C6H8Cl2N2Ni (P2/c), at 6 GPa | r²SCAN+rVV10 | computed band gap 1.00 eV
α-Sn2P2O7 | r2SCAN meta-GGA | average distance from the Sn site to its 4 nearest neighbors 2.309 Å
VMoS3Se (P3m1, #156) | TM | density of states N(E) averaged over approximately EF ± 0.4 eV 0.243 states/eV per atom | spin polarisation near the Fermi level -38.92 % | maximum local spin moment 0.897 μB
Cr5Ru3 (Cmmm) | DFT (PBEsol) | K0 266 GPa
K2NaLaF6 (P4/mbm) | HSE06 hybrid DFT | mean atomic volume 18.8 A^3/atom
Pb5HgSe6 (C2/m, #12) | HSE06 hybrid DFT | computed lowest direct band-gap energy E_dir 1.243 eV
LaMnSi2 (Cmcm, #63) | HSE06 hybrid DFT | computed band gap 0.00 eV
HfZrO2Se2 (Pmm2) | DFT (PBEsol) (remark: doubtful) | direction-averaged optical dielectric constant 10.27 | directionally averaged long-wavelength refractive index 3.204
Hf3TiC2O2 (P-3m1, #164) | r2SCAN meta-GGA | mean atomic volume 11.8 A^3/atom
H6InGaN2F6 (Cm, #8), -2% isotropic strain within the (001) plane | r2SCAN meta-GGA | electron band mass 0.55 m_0
Ru4Au5 (I4/mmm) | DFT (PBEsol) | formation enthalpy 0.30 eV per atom
Ba3La6CoIr2 (P-31m, #162) | HSE06 hybrid DFT | density of states N(E) averaged over approximately EF ± 0.4 eV 0.877 states/eV per atom
WFe3Ni4 (I4/mmm, #139), under an applied pressure of 4 GPa | DFT (PBEsol) | volume change -1.660 %
ZnSnP14 (Pnma, #62) | HSE06 hybrid DFT | computed lowest direct band-gap energy E_dir 1.903 eV; vs measured: band gap 1.6 eV
Ca2MgNi4Al3 (P-4m2, #115), constrained to the Ca2MgPt4Al3 lattice | DFT (PBEsol) | density of states N(E) averaged over approximately EF ± 0.2 eV 0.646 states/eV per atom
Co3Zn (Imm2) | r2SCAN meta-GGA (remark: doubtful: it includes the strain energy of another functional's geometry) | formation enthalpy 0.06 eV per atom
LaMg5 (F-43m, #216) | DFT (PBEsol) | K0 37 GPa
InGaAl6P8 (Cm, #8) | optPBE-vdW (remark: doubtful) | electron band mass 0.43 m_0
ScInN2 (P3m1) | DFT (PBEsol) | mean atomic volume 14.5 A^3/atom
Ba2SrBr6 (P-62m, #189) | vdW-DF3-opt2 | mean atomic volume 31.7 A^3/atom
GaAl2P3 (P3m1, #156), uniaxially strained by +0.8% along [0001] | WC | computed band gap 1.41 eV
Au5Ag4Bi (P3m1, #156), constrained to the Au5In4Bi lattice | HSE06 hybrid DFT | density of states N(E) averaged over approximately EF ± 0.2 eV 0.320 states/eV per atom
wolframite InNbO4, uniaxially strained by +1.5% along [010] | r2SCAN meta-GGA | median of the energy distribution of optical transitions 7.455 eV | total energy per atom referenced to zero strain 1.293 meV atom⁻¹ | uniaxial tensile stress (negative in compression) 2.369 GPa
KBe4As3 (P4/mmm, #123) | PBEsol+D3(BJ) | computed lowest direct band-gap energy E_dir 1.012 eV
ordered KBr0.5I0.5 (P4/mmm, #123) | vdW-DF3-opt2 | ΘD (elastic) 155.8 K
β-ZrSi (Cmcm) | r2SCAN meta-GGA | density of states N(E) averaged over approximately EF ± 0.2 eV 0.256 states/eV per atom | mean Fermi speed 5.066 10⁵ m/s
MnAuLi (I4mm, #107), spin-parallel state | BLYP | computed band gap 0.00 eV
NaFeH3 (P6_3/mmc, #194), ↑↓↑↓ spin order | r²SCAN+SOC | net magnetic moment μ 0.00 μB per atom
3R-CaSi2 (R-3m) | MACE-MPA-0 (machine-learned potential) | K0 72 GPa
NaIBr6 (P-1, #2) | r2SCAN meta-GGA | computed lowest direct band-gap energy E_dir 1.714 eV
Na2MnSnSe4 (I-4, #82), uniaxially strained by -1.2% along [001] | r2SCAN meta-GGA | computed band gap 1.43 eV
SbSeCl (Cm, #8) | DFT-LDA (remark: doubtful: it includes the strain energy of another functional's geometry) | formation enthalpy -0.55 eV per atom